Computed values

formula  symmetry  system  functional  remark  result  measured
wurtzite InN  P63mc  -  PBE  -  elastic constant C44 46.51 GPa; Poisson's ratio (Hill average) 0.309; Vickers hardness (empirical estimate) 7.956 GPa; longitudinal speed of sound in a polycrystal 5.391 km/s; transverse speed of sound in a polycrystal 2.834 km/s; elastic Debye temperature 372.1 K  Knoop hardness 1140 kgf/mm², or 11.18 GPa (wurtzite), Debye temperature 660 K (calorimetric, fit over narrow temperature range, heat capacity Debye fit); InN (P63mc): C44 55 GPa (film, grazing-incidence inelastic x-ray scattering)
trigonal ScAlSb2  P3m1, #156  -  PET-OMat-S (machine-learned potential)  -  elastic constant C44 5.13 GPa; Poisson's ratio (Hill average) 0.399; longitudinal speed of sound in a polycrystal 3.720 km/s; transverse speed of sound in a polycrystal 1.526 km/s; elastic Debye temperature 160.1 K  -
trigonal BiScO3  P3m1, #156  at the lattice parameters of LuScO3  PET-OMat-S (machine-learned potential)  -  elastic constant C44 111.1 GPa  -
fcc Cu  -  -  PBEsol  -  elastic constant C44 92.55 GPa; Poisson's ratio (Hill average) 0.341; longitudinal speed of sound in a polycrystal 5.127 km/s; transverse speed of sound in a polycrystal 2.518 km/s; elastic Debye temperature 374.8 K  C44 75.4 GPa (fcc), Poisson's ratio 0.36 (commercially pure), longitudinal speed of sound 5.01 km/s (298 K), transverse speed of sound 2325 m/s (298 K, annealed), Debye temperature 343 K (low-temperature value)
rhombohedral PtCo5Al2  R-3m, #166  -  EAM (force field)  -  elastic constant C44 46.51 GPa; Poisson's ratio (Hill average) 0.369; longitudinal speed of sound in a polycrystal 5.293 km/s; transverse speed of sound in a polycrystal 2.414 km/s; elastic Debye temperature 351.1 K  -
CuAu-ordered InGaSb2  P-4m2, #115  -  PBEsol  doubtful  elastic constant C44 30.99 GPa; Poisson's ratio (Hill average) 0.292; Vickers hardness (empirical estimate) 3.406 GPa; longitudinal speed of sound in a polycrystal 3.689 km/s; transverse speed of sound in a polycrystal 2.000 km/s; elastic Debye temperature 210.3 K  -
tetragonal Mg2SnPBr3  P4/mmm, #123  -  SevenNet-l3i5 (machine-learned potential)  -  elastic constant C44 18.05 GPa  -
CoCuAl3  P3m1  -  EAM (force field)  -  elastic constant C44 21.21 GPa; Poisson's ratio (Hill average) 0.418; longitudinal speed of sound in a polycrystal 5.074 km/s; transverse speed of sound in a polycrystal 1.907 km/s; elastic Debye temperature 257.0 K  -
hexagonal Co2CO  P-6m2, #187  -  SevenNet-0 (machine-learned potential)  -  elastic constant C44 13.50 GPa; Poisson's ratio (Hill average) 0.450  -
Pb2TiSnO6  I4mm  -  MACE-MPA-0 (machine-learned potential)  -  elastic constant C44 1.28 GPa; Poisson's ratio (Hill average) 0.394  -
TaNbMo2Co8  P3m1  -  MACE-MPA-0 (machine-learned potential)  -  elastic constant C44 77.46 GPa; Poisson's ratio (Hill average) 0.327; longitudinal speed of sound in a polycrystal 5.682 km/s; transverse speed of sound in a polycrystal 2.880 km/s; elastic Debye temperature 414.1 K  -
rhombohedral Nb5C2N3  R-3m, #166  -  PET-OMAD-S (machine-learned potential)  -  elastic constant C44 158.4 GPa  -
rhombohedral Cd5Sn  R32, #155  -  PET-OMat-S (machine-learned potential)  -  elastic constant C44 0.49 GPa  -
FeAu2Ni  P4/mmm  -  EAM (force field)  not the ground state  elastic constant C44 64.70 GPa  -
β-Sn3N4  -  -  PBEsol  -  elastic constant C44 33.78 GPa; Poisson's ratio (Hill average) 0.375; Vickers hardness (empirical estimate) 4.735 GPa; longitudinal speed of sound in a polycrystal 5.155 km/s; transverse speed of sound in a polycrystal 2.306 km/s; elastic Debye temperature 303.7 K  Sn3N4 (γ, spinel, Fd-3m): Vickers hardness 11 GPa
trigonal Ti4Al2CO  P-3m1, #164  -  MACE-MPA-0 (machine-learned potential)  -  elastic constant C44 108.2 GPa  -
Au  Fm-3m  -  PBE  -  elastic constant C44 29.34 GPa; Poisson's ratio (Hill average) 0.433; longitudinal speed of sound in a polycrystal 3.081 km/s; transverse speed of sound in a polycrystal 1.061 km/s; elastic Debye temperature 137.4 K  C44 42 GPa (fcc), Poisson's ratio 0.42 (fcc), longitudinal speed of sound 3240 m/s (293 K, hard drawn), transverse speed of sound 1200 m/s (293 K, hard-drawn), Debye temperature 165 K (compiled low-temperature limit)
tetragonal Mn2FeCo  P4/mmm, #123  -  SevenNet-0 (machine-learned potential)  -  elastic constant C44 147.2 GPa; Poisson's ratio (Hill average) 0.244  -
tetragonal Ga2PSb  P-4m2, #115  at the lattice parameters of Ga2AsSb  PBEsol  -  elastic constant C44 43.74 GPa; Poisson's ratio (Hill average) 0.198; longitudinal speed of sound in a polycrystal 4.497 km/s; transverse speed of sound in a polycrystal 2.760 km/s; elastic Debye temperature 307.8 K  -
Ga5AlN6  R3  -  GFN1-xTB (tight binding)  -  elastic constant C44 41.72 GPa; Poisson's ratio (Hill average) 0.274; Vickers hardness (empirical estimate) 7.853 GPa; longitudinal speed of sound in a polycrystal 5.806 km/s; transverse speed of sound in a polycrystal 3.241 km/s; elastic Debye temperature 458.7 K  -
cubic Th  Fm-3m, #225  face-centered cubic starting structure  PBEsol  -  elastic constant C44 63.35 GPa; Poisson's ratio (Hill average) 0.215; longitudinal speed of sound in a polycrystal 3.014 km/s; transverse speed of sound in a polycrystal 1.817 km/s; elastic Debye temperature 191.4 K  C44 48.08 GPa (α, fcc, single crystal, 160 K), Poisson's ratio 0.26 (298 K), longitudinal speed of sound 2850 m/s (fcc), transverse speed of sound 1.56 km/s (polycrystal, 293 K), Debye temperature 163 K (fcc)
cubic Ni  Fm-3m, #225  -  PBE  -  elastic constant C44 129.5 GPa; largest spin moment on one atom 0.669 μB  C44 118.5 GPa (single crystal, 298 K, demagnetised), ordered moment 0.6 μB (for Ni, reduced to saturation at 0 K)
rhombohedral SnPbSi6  R3m, #160  at the lattice parameters of SnGeSi6  LDA  -  elastic constant C44 41.49 GPa; Poisson's ratio (Hill average) 0.300; longitudinal speed of sound in a polycrystal 5.849 km/s; transverse speed of sound in a polycrystal 3.128 km/s; elastic Debye temperature 375.6 K  -
cubic Fe  Fm-3m, #225  -  SCAN  doubtful  elastic constant C44 320.5 GPa; Drude plasma energy (mean over directions) 8.485 eV; resistivity times mean free path, ρλ (mean over directions) 3.166 10⁻¹⁶ Ω m²; Poisson's ratio (Hill average) 0.245; longitudinal speed of sound in a polycrystal 8.232 km/s; transverse speed of sound in a polycrystal 4.782 km/s  Fe (Im-3m): plasma energy 4.09 eV (by Drude fit to optical constants), longitudinal speed of sound 5.95 km/s (293 K); Fe (bcc, Im-3m): transverse speed of sound 3226 m/s (polycrystal); Fe (α, bcc, Im-3m): Poisson's ratio 0.29